First-principles data

HfVO3 in Pna21; r2SCAN+U; density: 8.15 g/cm³; energy above competing phases: 70 meV/atom
GdFeO3 perovskite; r2SCAN+U (remark: without LO-TO splitting); highest zone-center phonon frequency: 649 cm-1; vs observed: highest zone-centre phonon = 640.5 cm⁻¹ (powder, 80 K, Raman)
K2InGaSn4 in P21; perturbation theory (r2SCAN); electronic permittivity, as AMSET was given it: 19.8
K4PtHf4O12 in P-3m1, (11-22) surface; r²SCAN (remark: perhaps lowered by a distortion); surface energy: 1.23 J/m2
SmRh3O6 in C2/m, temperature: 300; r²SCAN; lattice thermal conductivity in its best direction at 300 K by the Boltzmann equation in r2SCAN: 27.50 W/(m K); mean lattice thermal conductivity with one isotope of each element at 300 K by the Boltzmann equation in r2SCAN: 18.30 W/(m K); share of the heat-carrying phonons' scattering that is by four-phonon collisions at 300 K by the Boltzmann equation in r2SCAN: 4.2 %; free path beyond which half of the heat is carried at 300 K by the Boltzmann equation in r2SCAN: 26.9 nm; lattice thermal conductivity along a at 300 K by the Boltzmann equation in r2SCAN: 27.50 W/(m K); lattice thermal conductivity along b at 300 K by the Boltzmann equation in r2SCAN: 19.60 W/(m K)
CuPd3O4 in Cmmm, temperature: 300; HSE06; share of the heat-carrying phonons' scattering that is by four-phonon collisions at 300 K by the Boltzmann equation in HSE06: 7.0 %; free path beyond which half of the heat is carried at 300 K by the Boltzmann equation in HSE06: 201.4 nm; rise in the lattice thermal conductivity in HSE06 at 300 K with one isotope of each element: 10.9 %
(010) LiSbO2 surface in P21/c; r2SCAN+rVV10; ionization energy: 5.71 eV
SbSiTe3 in R-3; r2SCAN+rVV10; density: 5.46 g/cm³; energy above competing phases: -25 meV/atom; cohesive energy: 3.16 eV/atom
(101) KSbP2S6 surface in P21; r2SCAN+rVV10; surface energy: 0.29 J/m2
La2Y in I4/mmm; PBEsol; bulk modulus: 31 GPa
AuSbS2 in P3121; r²SCAN; formation energy: -0.16 eV/atom
PaOs2 in Cmc21; r²SCAN; formation energy: -0.33 eV/atom
Na2BaO in I4/mmm, spin-orbit: if heavy; r²SCAN; resistivity at 300 K of a square wire 8 nm wide in r2SCAN, with any correction for spin-orbit coupling: 23.2 μΩ cm
2H-WTe2, temperature: 600, bands: hse06, carriers: electrons, doping: 19; phonons at Γ and the response to a field (r2SCAN+D4); static permittivity, as AMSET was given it: 15.0; polar phonon's effective energy: 27 meV
InGa3S4 in P3m1; r2SCAN+rVV10; density: 4.13 g/cm³; energy above competing phases: 28 meV/atom; cohesive energy: 3.74 eV/atom
Hf2Zr2CN3 in R-3m; r²SCAN; density: 10.21 g/cm³; energy above competing phases: 16 meV/atom; cohesive energy: 7.51 eV/atom; states at Fermi level: 0.27 per eV per atom